First-principles data

## SrPbSSe (P4/mmm)
HSE06 results
unit cell dimension a: 4.333 Å
cell length c: 6.093 Å
ρ: 5.891 g/cm³
avg. NN distance r_NN: 3.046 Å

## Ba2CdWO6 (I4/m)
r2SCAN results
remark: doubtful: two programs disagree under PBEsol
minimum optical phonon frequency ω_min at the Γ point (imaginary modes negative): 34.95 cm^-1

## tetragonal Mo2RuNi (P4/mmm)
PET-OMat-S (machine-learned potential) results
formation energy from the elements: -0.01 eV per atom

## MoSi2-type Ti2Pd (I4/mmm), -2.25% uniaxial strain along [100]
HSE06 results
remark: without LO-TO splitting
maximum zone-center phonon frequency (no LO-TO splitting): 331 cm^-1

## monoclinic ZrMoSi2 (P21/m)
r2SCAN+SOC results
DOS near E_F (about ±0.2 eV): 0.406 states/eV per atom

## monoclinic Cs3KAu2Bi2 (Pm)
r2SCAN results
volume per atom: 42.5 Å^3/atom

## orthorhombic Hf3TiC2N2 (Cmmm)
PBEsol results
calculated band gap: 0.00 eV

## In3GaAlP5 (Cm)
LDA results
harmonic mean of the directional hole effective masses: 0.180 m0

## monoclinic NiAl5 (C2/m)
PBEsol+DMFT results
long-time d-shell moment in the paramagnet (maximum over sites): 0.057 μB
largest unscreened (instantaneous) d-shell local moment: 0.999 μB
quasiparticle mass enhancement factor m*/m_b: 1.082

## Mo2SnN (P63/mmc)
r2SCAN results
formation energy from the elements: -0.02 eV per atom

## tetragonal MgCuGa (I4mm)
MACE-MPA-0 (machine-learned potential) results
remark: doubtful: it relaxed to a cell whose proportions differ from the given one's by over 8%
arithmetic mean of the Voigt and Reuss shear moduli: 15.65 GPa
Hill-averaged Young's modulus: 43.11 GPa
C11: 70.57 GPa
C12: 44.81 GPa
C13: 60.05 GPa
C33: 70.06 GPa

## orthorhombic PbTi2SnO6 (Amm2), +3.6% biaxial strain in the (001) plane
r2SCAN results
ε(0): 75.3

## monoclinic ZnCd3S2Se2 (Cm)
PBEsol results
calculated band gap: 0.85 eV

## cubic ZrFeRhGa (F-43m), -0.75% biaxial strain in the (001) plane
HSEsol results
remark: without LO-TO splitting
maximum zone-center phonon frequency (no LO-TO splitting): 263 cm^-1

## hexagonal aluminum diboride (P6/mmm), +1% uniaxial strain along [0001], other dimensions held
MACE-MPA-0 (machine-learned potential) results
remark: without LO-TO splitting
maximum zone-center phonon frequency (no LO-TO splitting): 637 cm^-1
lab value: unstrained AlB2 (hexagonal AlB2-type, P6/mmm): highest zone-centre phonon = 980 cm⁻¹ (Raman scattering)

## double perovskite Ba2MgTeO6
HSE06 results
calculated lowest direct band-gap energy E_dir: 4.072 eV

## rhombohedral BaIrNiCu (R3m), -0.8% biaxial strain in the (0001) plane
r2SCAN results
volume per atom: 20.7 Å^3/atom

## tetragonal Sr2AlBiO6 (I4/m)
r2SCANh results
calculated band gap: 2.24 eV

## half-Heusler lithium zinc arsenide, at 1.5 GPa
PBEsol results
remark: doubtful
average ε_∞: 12.19
mean long-wavelength refractive index: 3.492

## monoclinic aluminum niobate (P2/c)
vdW-DF2 results
formation energy from the elements: -3.22 eV per atom

## rocksaline MgMoN2, -1.5% biaxial strain in the (10-10) plane
r2SCAN results
cell length c: 10.36 Å
ρ: 6.529 g/cm³
avg. NN distance r_NN: 2.106 Å
smallest first-neighbour distance of molybdenum: 2.102 Å
maximum first-shell bond length around molybdenum: 2.124 Å
strain perpendicular to the (10-10) plane: 0.701 %
lab value: unstrained MgMoN2 (P63/mmc): c = 10.472 Å (powder XRD)

## rhombohedral In5N2P2As (R3m)
r2SCAN results
volume per atom: 21.9 Å^3/atom

## monoclinic SbSe5 (P2/m)
HSE06 results
volume per atom: 25.1 Å^3/atom

## tetragonal Zr2AuCu (I4/mmm)
r2SCAN results
remark: doubtful
Drude ħω_p (rms average over x, y and z): 6.350 eV
unscreened plasma energy in the basal plane: 6.594 eV

## monoclinic Hf2ZrTi3N6 (C2/m), at 12 GPa
PET-OMat-S (machine-learned potential) results
remark: without LO-TO splitting
maximum zone-center phonon frequency (no LO-TO splitting): 584 cm^-1

## monoclinic BaSr4Te5 (C2/m)
PBEsol results
formation energy from the elements: -1.75 eV per atom

## trigonal RbMoTeO6 (P312)
r2SCAN results
DOS near E_F (about ±0.2 eV): 0.206 states/eV per atom

## CoPt3 (Pm-3m), +1.2% shear strain between [110] and [001]
LDA results
magnetic moment: 0.63 μB per atom
lab value: unstrained Co0.25Pt0.75 (Pm-3m): saturation moment per atom = 0.7 μB

## orthorhombic Cd3Te2Se (Cmc21)
PBEsol results
frequency of the highest optical mode at Γ in the computed cell: 179.9 cm^-1
ΔH_mix relative to CdSe (P63mc) and CdTe (P63mc): 4.863 meV atom⁻¹

## orthorhombic GaBN2 (Pmc21)
HSE12 results
calculated band gap: 5.39 eV

## rhombohedral VN2S6 (R3), +2.25% biaxial strain in the (0001) plane, other dimensions held
HSE06+D3(BJ) results
DOS near E_F (about ±0.2 eV): 0.289 states/eV per atom
elastic strain energy: 8.624 meV atom⁻¹
average in-plane normal stress (+ tensile, − compressive): 3.716 GPa

## tetragonal Ca4AsSeSCl (I-4m2), -0.5% uniaxial strain along [100]
PBEsol results
remark: doubtful
average ε_∞: 6.193
mean long-wavelength refractive index: 2.489